DFT results

rigid-ion Morse (force field) gives beta-quartz GeO2 in P6222 a relative energy vs. the Pccn polymorph of -16.27 meV/atom. PBE gives YGaAl2N4 in P3m1 a density of 4.393 g cm⁻³, an average nearest-neighbor distance of 1.959 Å, an a-axis lattice constant of 3.294 Å, a cell length c of 10.81 Å and a mean distance between the yttrium site and the 4 closest atoms of 2.186 Å. PBE gives MgCdZn2Se4 in P3m1 (on the lattice of MgCdZn2S4) an electron band mass of 0.13 m_0. PET-OMAD-S (machine-learned potential) gives Nb2AsP in Imm2 a bulk modulus of 167 GPa. HSE06@PBE predicts that YAl3O6 in C2/m has a calculated min. direct gap of 6.163 eV. r2SCAN predicts that a two-dimensional crystal of ZrS2 (εxx = +4%, other strain components zero, x ∥ shortest lattice vector) has a strain-induced change in total energy of 14.68 meV/atom and a uniaxial membrane stress (negative in compression) of 2.935 N/m. MACE-MPA-0+D3(BJ) (machine-learned potential) predicts that Cu2GaAlTe4 in I-4 (-1.2% axial strain in the [100] direction) has a volume per atom of 27.0 Å³/atom. PBE0@PBE predicts that Cd2SeTe in R3m ((0001) plane strained biaxially by +3%) has a calculated band-gap energy of 1.45 eV. PBE predicts that AsGaY2N4 in Pm has a calculated min. direct gap of 0.882 eV. PBE+D3(BJ) predicts that InTe in P63/mmc has a calculated band-gap energy of 0.24 eV. In experiments on InTe (P63/mmc), the band gap is 2.1 eV (film, 1 layer, scanning tunnelling spectroscopy). LDA gives TlScF4 in P4/mmm a calculated min. direct gap of 4.233 eV. MACE-MPA-0 (machine-learned potential) gives ZnBi2SnO6 in R3 (+0.5% axial strain in the [11-20] direction) a strain-induced change in total energy of 0.008 meV/atom and an axial stress under uniaxial loading (tensile positive) of 0.079 GPa. r2SCAN predicts that 4H-SiC in P63mc (+4.5% biaxial strain in the (0001) plane, other dimensions held) has a calculated min. direct gap of 3.564 eV. Experimentally, unstrained SiC (3C, F-43m) has a smallest direct gap of 6.0 eV (298 K). PBEsol gives Co3SeSn2Te in R3m (-1.5% biaxial strain in the (10-10) plane) a volume per atom of 16.6 Å³/atom. LDA gives MnFeTe2 in P-3m1 (+1% axial strain in the [0001] direction) (remark: doubtful) a N(E) within ~0.2 eV of EF of 0.634 states/eV per atom and a spin polarisation near the Fermi level of 1.05 %. BLYP predicts that Sn2PbSi in P-4m2 has a mean magnitude of the group velocity on the Fermi surface of 5.437 10⁵ m/s, a polycrystalline shear modulus in the Voigt-Reuss-Hill approximation of 18.01 GPa, an E_VRH of 45.26 GPa, an elastic stiffness constant C11 of 56.26 GPa, an elastic stiffness constant C12 of 14.03 GPa and an elastic stiffness constant C13 of 22.42 GPa. SevenNet-l3i5 (machine-learned potential) gives BaAl2HfO6 in P4/mmm a volume per atom of 10.6 Å³/atom. r2SCAN gives alpha-Ga2O3 (+1% axial strain in the [0001] direction) a mean transverse normal strain of -0.226 %. PBE gives rock-salt PbTe a volume per atom of 35.2 Å³/atom. In experiments on it, the volume is 33.36 Å³/atom (120 K, diffraction). PBEsol gives CoAl2Ni in Cm a mean distance between the aluminum site and the 12 closest atoms of 2.589 Å. AM05 predicts that cubic LaH2 has a N(E) within ~0.2 eV of EF of 0.309 states/eV per atom and a mean magnitude of the group velocity on the Fermi surface of 5.205 10⁵ m/s. optB86b-vdW gives ZnGa2Se4 in Ama2 (remark: doubtful: it includes the strain energy of another functional's geometry) a ΔE vs. I-4 order of 17.00 meV/atom. LDA gives VZr2Se6 in P-3m1 a net spin moment of 0.12 μB/atom. optB88-vdW gives MgY4ScRu2 in R-3m a N(E) within ~0.2 eV of EF of 1.027 states/eV per atom.